## Ba5Re3O15I (P63cm)
r2SCAN+rVV10 results
bulk elastic modulus: 62 GPa

## stumpflite (PtSb)
r2SCAN results
atomic volume: 21.0 Å^3/atom
experiment: volume = 20.20 Å³/atom (diffraction)

## RbFeTi3O8 (Cm, No. 8), neutral titanium vacancy, in the titanium-rich limit
r2SCAN+U results
defect formation energy: 12.86 eV

## CdSnBr4 (C2/m), (201) surface
r2SCAN+rVV10 results
γ_surf: 0.15 J m⁻²

## (111)-oriented YIn2Sn surface (P4/mmm, No. 123)
r2SCAN results
remark: on (111), next to In, Sn and Y
dissociative adsorption barrier of gas-phase H2 (r2SCAN): 0.73 eV
DFT-r2SCAN reaction barrier for H2 dissociation from the adsorbed molecular precursor: 0.96 eV
r²SCAN transition state energy for dissociative chemisorption of H2: 0.73 eV
H2 dissociated-state energy with the fragments next to each other (r2SCAN meta-GGA): 0.58 eV

## Al8Sn (I4/mmm, No. 139)
r2SCAN results
bulk elastic modulus: 82 GPa

## K2PdC2 (P-3m1, No. 164)
r2SCAN results
remark: no self-trapped carrier was found
hole self-trapping energy: 0.00 eV

## TaVB4 (P6/mmm)
r2SCAN+rVV10 results
volumetric mass density: 9.01 g/cm3
E_hull (compound itself excluded from the hull): 31 meV per atom
cohesive energy Ec: 7.16 eV atom⁻¹
N(EF): 0.36 per eV per atom

## NdP3O9·3H2O (P-6, No. 174)
r2SCAN results
volumetric mass density: 3.09 g/cm3
E_hull (compound itself excluded from the hull): 34 meV per atom

## ordered Cd0.8Zn0.2Se (R3m, No. 160)
r2SCAN+rVV10 results
total magnetic moment per atom: 0.00 μB per atom

## Mg2ZrCu (I4/mmm, No. 139)
r2SCAN results
volumetric mass density: 4.41 g/cm3
E_hull (compound itself excluded from the hull): 15 meV per atom
cohesive energy Ec: 3.33 eV atom⁻¹
N(EF): 0.47 per eV per atom

## (20-21)-oriented LiNi6Si4 surface (P-6m2, No. 187)
r2SCAN results
remark: on the NiSi side of (20−21), O next to Li and Ni, H to Ni
DFT-r2SCAN reaction barrier for H2O dissociation from the adsorbed molecular precursor: 0.52 eV
r²SCAN transition state energy for dissociative chemisorption of H2O: -0.117 eV